Simulation summary

When face-centered cubic cobalt is calculated with PBEsol, the electronic density of states near the Fermi level (within about 0.2 eV) is 1.184 states/eV per atom, the mean magnitude of the group velocity on the Fermi surface is 3.696 10⁵ m/s, the spin polarization near the Fermi level is -73.36 % and the maximum local spin moment is 1.693 μ_B. Experimentally, Co (cubic close-packed (fcc), nanocrystalline, Fm-3m) has an ordered moment of 1.8 μB (film, 21.6 nm, for Co, 300 K, SQUID magnetometry).

When the (001) tetragonal AgCu surface [P4/nmm, #129] (film thickness 21.5 Å) is calculated with LDA, the electronic density of states near the Fermi level (within about 0.2 eV) is 0.294 states/eV per atom.

When PbSnSe2Te [R3m] is calculated with optB86b-vdW, the electronic density of states near the Fermi level (within about 0.2 eV) is 0.382 states/eV per atom.

When tetragonal CrSi2 (chromium disilicide) [I4/mmm, #139] is calculated with r2SCAN (remark: doubtful), the electronic density of states near the Fermi level (within about 0.2 eV) is 0.062 states/eV per atom.

We ran LDA on HfPdAl [F-43m] and found that its electronic density of states near the Fermi level (within about 0.2 eV) is 1.825 states/eV per atom and its mean magnitude of the group velocity on the Fermi surface is 1.451 10⁵ m/s.

When trigonal Sn2GeSi [P3m1, #156] is calculated with PBE, the electronic density of states near the Fermi level (within about 0.2 eV) is 0.246 states/eV per atom, the mean magnitude of the group velocity on the Fermi surface is 4.471 10⁵ m/s, the G_Hill is 21.70 GPa, the Hill-averaged Young's modulus is 56.40 GPa, the elastic stiffness coefficient c11 is 69.87 GPa and the elastic stiffness coefficient c12 is 34.42 GPa.

When the (110) orthorhombic ScTaGa2As2 surface [F222, #22] (film thickness 4.4 Å) is calculated with PBEsol, the electronic density of states near the Fermi level (within about 0.2 eV) is 0.451 states/eV per atom.

We ran PBEsol on the (001) monoclinic RuNiGe2 surface [P21, #4] (film thickness 9.5 Å) and found that its electronic density of states near the Fermi level (within about 0.2 eV) is 0.601 states/eV per atom.

When trigonal Zr2NbN3 [P-3m1, #164] is calculated with PBEsol, the electronic density of states near the Fermi level (within about 0.2 eV) is 0.357 states/eV per atom.

We ran r2SCAN on orthorhombic PtCuO2 [Pmna, #53] and found that its electronic density of states near the Fermi level (within about 0.2 eV) is 0.515 states/eV per atom.

When the (010) surface of TaWO4 [Cmmm] (3.6 Å film) is calculated with PBE, the electronic density of states near the Fermi level (within about 0.2 eV) is 0.469 states/eV per atom.

We ran PBEsol on a (110) thin film of V2CB (slab thickness ca. 8 Å, Miller indices {100} in the underlying cubic lattice, Ti substitution at the outermost V positions) and found that its electronic density of states near the Fermi level (within about 0.2 eV) is 0.329 states/eV per atom.

When the (100) tetragonal NiZrP2 surface [P4/nmm, #129] (film thickness 7.2 Å) is calculated with AM05, the electronic density of states near the Fermi level (within about 0.2 eV) is 0.653 states/eV per atom.

When tetragonal CeRh2P2 [P4/nmm, #129] is calculated with PBEsol (remark: doubtful), the electronic density of states near the Fermi level (within about 0.2 eV) is 0.876 states/eV per atom.

We ran rSCAN on a sheet of BiTaS2Se2 [Cm] (2 layers) (remark: doubtful) and found that its electronic density of states near the Fermi level (within about 0.2 eV) is 0.205 states/eV per atom.

We ran PBEsol on the (010) orthorhombic TaNbAsP surface [Imm2, #44] (film thickness 10.2 Å) and found that its electronic density of states near the Fermi level (within about 0.2 eV) is 0.564 states/eV per atom.

We ran PBE on a (0001) thin film of Ag (silver) (thickness of about 7 Å, with substitution of the outermost Ag by Cu) and found that its electronic density of states near the Fermi level (within about 0.2 eV) is 0.353 states/eV per atom.

When triclinic PdBiSb [P-1, #2] is calculated with PBE, the electronic density of states near the Fermi level (within about 0.2 eV) is 0.416 states/eV per atom.

We ran RPBE on the (0001) hexagonal close-packed ruthenium surface (film thickness 8.6 Å) and found that its electronic density of states near the Fermi level (within about 0.2 eV) is 1.302 states/eV per atom.

We ran PBE on the (11-20) rhombohedral PtPdSi4 surface [R-3m, #166] (film thickness 6.5 Å) and found that its electronic density of states near the Fermi level (within about 0.2 eV) is 0.548 states/eV per atom.

We ran RPBE on the (11-20) trigonal PtNiSi surface [P3m1, #156] (film thickness 5.8 Å) and found that its electronic density of states near the Fermi level (within about 0.2 eV) is 0.653 states/eV per atom.

We ran LDA on the (110) surface of potarite (PdHg) [P4/mmm] (8.5 Å film) and found that its electronic density of states near the Fermi level (within about 0.2 eV) is 0.360 states/eV per atom.

When a (110) thin film of CoNiSi2 (~9 Å slab cut parallel to {110} of the tetragonal parent structure, with Fe occupying the outermost Co sites) is calculated with PBE, the electronic density of states near the Fermi level (within about 0.2 eV) is 0.719 states/eV per atom, the spin polarization near the Fermi level is -32.32 % and the maximum local spin moment is 1.360 μ_B.

We ran r2SCAN on the (11-20) rhombohedral CoAuIn2Al2 surface [R-3m, #166] (film thickness 8.4 Å) (remark: doubtful) and found that its electronic density of states near the Fermi level (within about 0.2 eV) is 0.565 states/eV per atom.

When the (010) orthorhombic PdNiGeSi surface [Pmc21, #26] (film thickness 11.9 Å) is calculated with PBE, the electronic density of states near the Fermi level (within about 0.2 eV) is 0.453 states/eV per atom.

When the (11-20) rhombohedral InAlAsSb surface [R3m, #160] (film thickness 7.8 Å) is calculated with r²SCAN+D4, the electronic density of states near the Fermi level (within about 0.2 eV) is 0.246 states/eV per atom.

When the (001) surface of CrB-type NbB [Cmcm] (6.3 Å film) is calculated with vdW-DF-C09, the electronic density of states near the Fermi level (within about 0.2 eV) is 0.338 states/eV per atom.

We ran PBEsol on the (110) surface of CoNiAl2 [P4/mmm] (8.0 Å film) and found that its electronic density of states near the Fermi level (within about 0.2 eV) is 0.627 states/eV per atom.

When the (101) tetragonal CsFe2As2 surface [I4/mmm, #139] (film thickness 7.2 Å) is calculated with PBEsol, the electronic density of states near the Fermi level (within about 0.2 eV) is 0.842 states/eV per atom, the spin polarization near the Fermi level is -48.09 % and the maximum local spin moment is 2.164 μ_B.

We ran PBEsol on trigonal InGaBAs3 [P3m1, #156] and found that its electronic density of states near the Fermi level (within about 0.2 eV) is 0.068 states/eV per atom.

When rhombohedral PbCdTe2 [R-3m, #166] is calculated with PBE (remark: doubtful), the electronic density of states near the Fermi level (within about 0.2 eV) is 0.090 states/eV per atom.

When the (110) facet of cubic NaTl (sodium thallide) [Pm-3m, #221] (film thickness 8.1 Å) is calculated with PBE+D3(BJ), the electronic density of states near the Fermi level (within about 0.2 eV) is 0.629 states/eV per atom.